First-principles data

PBE0 predicts that Sn2GeSi (R3m) (+1.2% biaxial strain in the (0001) plane) has a calculated energy gap of 0.42 eV.
hybrid DFT (HSE06) gives Ge<sub>2</sub>ZrTiO<sub>6</sub> (R3m) (+1.2% strain applied along the [0001] axis) a calculated energy gap of 3.54 eV.
DFT (r2SCAN) predicts that tetragonal BaFe<sub>2</sub>As<sub>2</sub> (I4/mmm) (+3% strain applied along the [110] axis) (remark: doubtful) has a near-Fermi-level density of states (DOS, window half-width ≈ 0.2 eV) of 0.581 states/eV per atom.
As measured, unstrained PtFe (L1_0, P4/mmm) has a saturation moment per atom of 1.7 μB (approximate value, magnetometry). DFT (r2SCAN) predicts that PtFe (R-3m) (biaxial ε<sub>∥</sub> = -3%, (0001) plane) (remark: not the ground state) has a magnetic moment per atom of 0.00 μB per atom.
PET-MAD-S 1.6 (machine-learned potential) predicts that Al4C2Si (R3m) (remark: doubtful: it relaxed to a cell whose proportions differ from the given one's by over 8%) has a lowest zone-centre optic mode frequency (negative when imaginary) of 104.8 cm^-1.
DFT (LDA) predicts that MoSeTe (R3m) has an electron band mass of 0.52 m₀.
DFT (PBEsol) gives ScAlN<sub>2</sub> (P3m1) (with the lattice vectors of ScGaN<sub>2</sub>) a static k value of 12.2.
HSE06@PBE gives AlB7N8 (Pmm2) a calculated min. direct gap of 4.200 eV.
WC gives TaAl (Pm-3m) a near-Fermi-level density of states (DOS, window half-width ≈ 0.2 eV) of 0.961 states/eV per atom, a Fermi-surface average of v<sub>F</sub> of 4.390 10⁵ m/s and an energy per atom referenced to the CuPt-type structure of 150.3 meV/atom.
In the lab, MnFeAs (P-62m) shows a volume of 13.38 Å³/atom (diffraction). DFT (PBE) predicts that MnFeAs (P-62m) has a cell volume per atom of 13.1 Å³ per atom.
MACE-MPA-0 (machine-learned potential) gives Al<sub>8</sub>P<sub>7</sub>Sb (R3m) a lowest zone-centre optic mode frequency (negative when imaginary) of 41.15 cm^-1.
PET-OMAD-S+D3(BJ) (machine-learned potential) predicts that rhombohedral perovskite BiAlO<sub>3</sub> (biaxial ε<sub>∥</sub> = -1.5%, (0001) plane) has an energy difference ΔE with respect to the unstrained lattice of 6.665 meV/atom and an average in-plane stress (σ<sub>xx</sub> + σ<sub>yy</sub>)/2 (tensile > 0) of -6.726 GPa.